corundum-type In2O3 (+1% equibiaxial strain in (10-10), other strain components zero) was studied in PBE, where its calculated band gap equals 0.81 eV. Experiment gives unstrained In2O3 (corundum type, R-3c) a band gap of 3.0 eV (approximate).
GaAlAs2 in #160 (in the unit cell of GaAlP2) was studied in PBE, where its calculated band gap equals 1.35 eV.
Within HSE06@PBE, CaPbZr2O6 in #123 is found to have a calculated band gap of 4.27 eV.
ZrTa2C3 in #164 was studied in PBEsol, where its density of states within about 0.2 eV of the Fermi level equals 0.285 states/eV per atom, its Drude plasma energy (mean over directions) equals 6.296 eV, its Drude plasma energy (in the basal plane) equals 6.259 eV, its Drude plasma energy (along c) equals 6.371 eV, its resistivity times mean free path, ρλ (mean over directions) equals 9.954 10⁻¹⁶ Ω m² and its resistivity times mean free path, ρλ (in the basal plane) equals 10.07 10⁻¹⁶ Ω m².
Within PBE, SiGeO4 in #113 is found to have a mean electron mass of 0.33 m_e.
marcasite-type OsSb2 (-2% [100] uniaxial strain) was studied in PBEsol, where its hole mass (harmonic mean over directions) equals 0.406 m_e, its energy relative to the unstrained cell equals 5.709 meV/atom and its uniaxial stress, positive in tension equals -4.265 GPa.
Within PET-OMAD-S (machine-learned potential), w-BN in #186 (-3% [11-20] uniaxial strain) is found to have an energy relative to the unstrained cell of 14.73 meV/atom and a uniaxial stress, positive in tension of -27.42 GPa.
Within WC, Mo3Sb7 in #229 is found to have a density of states within about 0.4 eV of the Fermi level of 0.841 states/eV per atom.
Within r2SCAN+D3(BJ), CuIn3 in #194 (remark: doubtful: it includes the strain energy of another functional's geometry) is found to have an energy of formation of 0.17 eV/atom.
Within SCAN, TaNbAsP in #156 (remark: doubtful) is found to have a mean Fermi velocity of 3.147 10⁵ m/s.
Within PET-MAD-S 1.6 (machine-learned potential), ZrTi2N3 in #139 (-1% (001) biaxial strain) is found to have an energy relative to the unstrained cell of 3.988 meV/atom and a mean in-plane stress, positive in tension of -6.214 GPa.
Within PBE+D3(BJ), Sn2N in I41/amd is found to have a lowest optical phonon at the zone centre (negative if imaginary) of -182.2 cm⁻¹.
Mn in #69 (10 GPa) was studied in PBE, where its net moment equals 0.00 μB/atom.
Within rev-vdW-DF2, a sheet of PbSnSe3 (+2.4% uniaxial strain in its plane, at right angles to a shortest lattice vector) is found to have a density of states within about 0.2 eV of the Fermi level of 0.376 states/eV per atom, an energy relative to the unstrained cell of 2.395 meV/atom and a uniaxial stress, positive in tension of 1.131 N/m.
Within HSE06, ScGe2SbTe5 in P3m1 (+3% biaxial strain in the (0001) plane, other dimensions held) is found to have a calculated band gap of 0.68 eV.
Hg2SSe in #160 was studied in PET-OMAD-S (machine-learned potential), where its elastic constant C44 equals 11.72 GPa, its Poisson's ratio (Hill average) equals 0.379, its longitudinal speed of sound in a polycrystal equals 3.024 km/s, its transverse speed of sound in a polycrystal equals 1.333 km/s and its elastic Debye temperature equals 149.3 K.
PtH4 in I41md was studied in PBEsol, where its volume equals 7.7 Å³/atom.
Within HSE06@PBE, SnPtS2Se2 in #10 is found to have a calculated band gap of 0.75 eV.
Within GFN1-xTB (tight binding), InAlP2 in F-43m is found to have an energy relative to the R3m order of 0.852 meV/atom.
Within PBEsol, TiTa in #65 is found to have a lattice constant a of 3.233 Å, a lattice constant b of 4.588 Å, a lattice constant c of 4.587 Å, a density of 11.17 g/cm³, a mean distance to the nearest neighbour of 2.806 Å and a shortest distance from Ta to its first shell of neighbours of 2.806 Å.
Fe3CoNi2 in P4/mmm was studied in r²SCAN, where its density of states within about 0.2 eV of the Fermi level equals 0.668 states/eV per atom, its spin polarisation near the Fermi level equals -62.41 % and its largest spin moment on one atom equals 2.941 μB.
BaSrZr2O6 in #25 (-3% [100] uniaxial strain) was studied in GLLB-SC, where its calculated band gap equals 6.45 eV.
Bi2SSeTe in #160 (+1% (0001) biaxial strain) was studied in PBE+D3(BJ), where its lattice constant a equals 4.213 Å, its lattice constant c equals 28.34 Å, its density equals 7.510 g/cm³, its mean distance to the nearest neighbour equals 2.956 Å, its shortest distance from S to its first shell of neighbours equals 2.973 Å and its longest distance from S to its first shell of neighbours equals 3.012 Å.
rock-salt NaBr in #225 was studied in GW (G0W0 from LDA), where its calculated band gap equals 6.48 eV. Experiment gives it an optical gap of 6.7 eV (lowest absorption peak).
Within PBEsol, hcp Pd in #194 is found to have a density of states within about 0.2 eV of the Fermi level of 2.308 states/eV per atom and a mean Fermi velocity of 2.536 10⁵ m/s.
Within PET-OMat-S (machine-learned potential), B3 AlP (-0.8% (001) biaxial strain) (remark: without LO-TO splitting) is found to have a top optical phonon of 433 cm-1. Measurements on unstrained AlP (F-43m) find a zone-centre TO phonon of 54.6 meV (300 K).
ferroelectric LiNbO3 in R3c was studied in PBE, where its lattice constant a equals 5.190 Å, its lattice constant c equals 14.02 Å, its density equals 4.506 g/cm³ and its mean distance to the nearest neighbour equals 1.924 Å. When LiNbO3 (R3c) is measured, a = 5.148, c = 13.867 Å (stoichiometric composition) and the density is 4700 kg/m³ (single crystal, trigonal 3m).
Within PBEsol, HfZr2N3 in P-3m1 is found to have a density of states within about 0.4 eV of the Fermi level of 0.260 states/eV per atom and an energy relative to the P-6m2 order of 0.720 meV/atom.
Within r²SCAN, NaPO3 in #167 is found to have a lattice constant a of 5.339 Å, a lattice constant c of 16.13 Å, a density of 2.551 g/cm³, a mean distance to the nearest neighbour of 1.656 Å, a shortest distance from P to its first shell of neighbours of 1.479 Å and a longest distance from P to its first shell of neighbours of 1.479 Å. In experiments on NaPO3 (Pnma), the density is 2.49 g/cm³.
Within PBE+U, Gd3Co6Al2 in #229 is found to have an energy of formation of -0.29 eV/atom.
CaMgOS in R3m (at 2.5 GPa) was studied in PET-OMat-S (machine-learned potential), where its volume equals 15.6 Å³/atom.
Mg7Ti in #187 was studied in PBE, where its density of states within about 0.2 eV of the Fermi level equals 0.654 states/eV per atom, its spin polarisation near the Fermi level equals 7.95 % and its largest spin moment on one atom equals 1.013 μB.